Computed values

We ran revPBE on SnSrTi$_{2}$O$_{6}$ (space group Fm-3m, #225) (remark: doubtful: it includes the strain energy of another functional's geometry) and found that its ΔE$_{f}$ is -2.46 eV atom⁻¹. When CsCl (space group P63/mmc) is calculated with DFT-PBEsol (remark: without LO-TO splitting), the ω$_{max}$(Γ) is 110 cm^-1. Experimentally, CsCl (Pm-3m) has a highest zone-centre phonon of 101 cm⁻¹ (film, far-infrared transmission). We ran DFT (LDA) on Cu$_{3}$Sn (space group P-6m2, #187) (on the lattice of Au3Sn) (remark: doubtful) and found that its average v$_{F}$ is 9.571 10⁵ m/s. We ran DFT-PBE on In$_{3}$GaAs$_{2}$Sb$_{2}$ (space group P-4m2, #115) (-0.75% biaxial strain in the (001) plane) and found that its ε$_{⊥}$ (normal to the (001) plane) is 0.745 %. We ran DFT (LDA) on Cs2Se (space group P63/mmc) (at 2 GPa) and found that its average volume per atom is 34.9 A^3/atom. We ran DFT (LDA) on VSnO4 (space group Pnc2) and found that its net magnetic moment μ is 0.17 μB/atom. We ran DFT (LDA) on Y$_{2}$BiO$_{2}$ (space group I4/mmm, #139) and found that its average volume per atom is 19.0 A^3/atom. When La2AgPbSi2 (space group Imm2) is calculated with DFT-PBEsol, the ΔE$_{f}$ is -0.49 eV atom⁻¹. We ran DFT-PBEsol on Ni$_{5}$Ge$_{2}$Al$_{3}$ (space group P4/mmm, #123) and found that its density of states N(E) averaged over approximately E$_{F}$ ± 0.2 eV is 0.425 states/eV per atom. When a 2D sheet of CoVS$_{2}$Br$_{2}$ (+0.75% biaxial strain in its plane) is calculated with HSEsol, the computed band-gap energy is 0.00 eV. We ran DFT-PBE on B2 TiRu (space group Pm-3m) and found that its density of states N(E) averaged over approximately E$_{F}$ ± 0.2 eV is 0.265 states/eV per atom, its average v$_{F}$ is 6.880 10⁵ m/s, its polarization-averaged intraband plasma energy is 4.988 eV and its directionally averaged resistivity–mean free path product is 14.39 10⁻¹⁶ Ω m². We ran DFT-PBEsol on Ru$_{2}$IrNi$_{2}$Al$_{5}$ (space group P4mm, #99) (+0.75% biaxial strain in the (001) plane) and found that its computed band-gap energy is 0.00 eV. When PbSiGe2 (space group R3m) (-1% uniaxial strain along [1-100]) is calculated with PW91, the average volume per atom is 27.8 A^3/atom. We ran DFT (LDA) on Mg2TiSn3O10 (space group Cm) (+1.5% biaxial strain in the (001) plane) and found that its electron effective mass m* is 0.45 m0. We ran PBE+D3(BJ) on Pt$_{4}$SSe$_{4}$Te$_{3}$ (space group P3m1, #156) and found that its ΔE$_{f}$ is -0.36 eV atom⁻¹. We ran DFT-PBE on Fe$_{2}$PtNi (space group Pmm2, #25) (remark: doubtful: it includes the strain energy of another functional's geometry) and found that its ΔE$_{f}$ is -0.13 eV atom⁻¹.